Simulation summary

formula	space group	case	observed	method	remark	result
LiO2	Fd-3m	-	-	DFT-PBE	-	density 1.319 g/cm3; average nearest-neighbor distance 1.981 angstrom; a-axis length 9.222 angstrom; average distance from the Li site to its 6 nearest neighbors 1.981 angstrom
AlGaN2 (aluminum gallium nitride)	P3m1, #156	-	-	DFT-PBE	-	C33 367.4 GPa; C44 96.95 GPa; Hill-averaged Poisson ratio 0.246; Vickers hardness HV from an empirical formula 16.92 GPa; vL (polycrystal) 8.485 km/s; vt (polycrystal) 4.923 km/s
CoNiSn2	P-3m1	-	-	DFT-r2SCAN	doubtful: it includes the strain energy of another functional's geometry	formation energy from the elements -0.04 eV per atom
intermetallic PtPb4	P4/nbm, #125	under 4.5 GPa pressure	PtPb4 (P4/nbm) at ambient pressure: volume = 26.55 Å³/atom (diffraction)	PET-OMAD-S (machine-learned potential)	-	atomic volume 24.9 Å^3/atom
L12 LaSn3	Pm-3m	-	volume = 27.17 Å³/atom (diffraction)	DFT-PBE	-	atomic volume 27.9 Å^3/atom
intermetallic Ru2PtAg	P3m1, #156	-	-	DFT (LDA)	-	atomic volume 14.3 Å^3/atom
Ag2LiCl2Br	P3m1, #156	biaxially strained by +1.5% in the (0001) plane	-	DFT-PBEsol	-	strain energy per atom 0.985 meV/atom; average in-plane normal stress (+ tensile, − compressive) 0.568 GPa
Si7Ge3Sn4	R3m, #160	-	-	PET-OMAD-S (machine-learned potential)	-	bulk elastic modulus 63 GPa
Sc3GaAl2N6 (scandium gallium aluminum nitride)	Cm, #8	+3.38% shear, axes [100] and [001]	-	DFT-PBE	-	hole effective mass mh* harmonically averaged over directions 1.638 m_e
SnSi2 (tin silicide)	I-4m2, #119	biaxially strained by -0.8% in the (110) plane	-	DFT-r2SCAN	-	lowest optical-branch frequency at the BZ center (negative for an imaginary mode) 68.45 cm⁻¹
intermetallic Ti2V8MnBi5	I422, #97	-	-	DFT-PBE	-	maximum local spin moment 1.170 Bohr magnetons
CdSeMoO6	-	2D sheet	-	WC	-	electron effective mass m* 2.21 m_e